Simulation summary

| formula | space group | functional | remark | result | experiment |
|---|---|---|---|---|---|
| Ba$_3$Dy$_2$P$_4$S$_{16}$ | Pbcn, no. 60 | r2SCAN0 | 4f levels left out | calculated minimum vertical gap between the valence and conduction bands 4.40 eV | - |
| Cr$_7$C$_3$ | Pnma, no. 62 | vdW-DF3-opt2 | - | volume 9.2 Å^3/atom | volume = 9.63 Å³/atom (diffraction) |